## trigonal SrMgAu2Ge2 (P-3m1)
PBEsol results
remark: without LO-TO splitting
highest Γ-point phonon frequency: 217 cm-1

## orthorhombic NbMo2Si6 (C222), (001) in-plane biaxial strain of +1%
PBEsol results
volume: 13.8 A^3/atom

## tetragonal TiNbGe (I4/mmm)
r2SCAN results
ρ: 6.968 g/cm^3
average nearest-neighbour interatomic distance: 2.626 angstrom
lattice constant a: 3.774 angstrom
c-axis length: 14.29 angstrom
⟨d⟩ from the Nb site to its 8 NNs: 2.726 angstrom

## cubic LuNi (Pm-3m), cell parameters taken from ScNi
r2SCAN+rVV10 results
mean density of states in a window of roughly ±0.2 eV centred on E_F: 0.535 states/eV per atom
avg. Fermi velocity v_F: 7.434 10⁵ m/s
largest single-site spin moment (m_max): 0.000 Bohr magnetons
ħω_p (directional average): 7.018 eV
mean ρ_0 × λ over crystal directions: 7.257 10⁻¹⁶ Ω m²

## tetragonal ordered GaP0.2As0.8 (I-4)
GFN1-xTB (tight binding) results
remark: without LO-TO splitting
highest Γ-point phonon frequency: 302 cm-1

## rock-salt zirconium(IV) carbide (Fm-3m), uniaxially strained by -1% along [111]
CHGNet 0.3.0 (machine-learned potential) results
wavenumber of the lowest-lying optical phonon at the Brillouin zone centre (negative if imaginary): 317.4 cm-1

## rhombohedral Cs2SN2 (R-3m)
PBEsol results
elastic stiffness c13: 8.20 GPa
elastic stiffness c33: 37.99 GPa
elastic stiffness c44: 9.52 GPa
polycrystalline Poisson's ratio ν (Hill average): 0.259
polycrystalline P-wave velocity: 2.786 km/s
transverse elastic wave velocity in the polycrystal: 1.589 km/s

## cubic Ra2ZnTeO6 (Fm-3m)
PBEsol results
remark: without LO-TO splitting
highest Γ-point phonon frequency: 644 cm-1

## HgMg3SeTe3 (P3m1)
r2SCAN results
remark: without LO-TO splitting
highest Γ-point phonon frequency: 298 cm-1

## CsCl-type CoSi (Pm-3m), -2.25% biaxial strain in the (001) plane
HSE06 results
remark: without LO-TO splitting
highest Γ-point phonon frequency: 300 cm-1
observed: unstrained CoSi (P213): highest zone-centre phonon 420 cm⁻¹ (single crystal, infrared reflectivity)

## LaAl3C3 (P63/mmc)
SCAN results
mean density of states in a window of roughly ±0.4 eV centred on E_F: 0.164 states/eV per atom

## tetragonal YScZn2 (P4/mmm)
HSE06 results
elastic stiffness c13: 49.51 GPa
elastic stiffness c33: 112.2 GPa
elastic stiffness c44: 61.18 GPa
polycrystalline Poisson's ratio ν (Hill average): 0.230
polycrystalline P-wave velocity: 4.973 km/s
transverse elastic wave velocity in the polycrystal: 2.944 km/s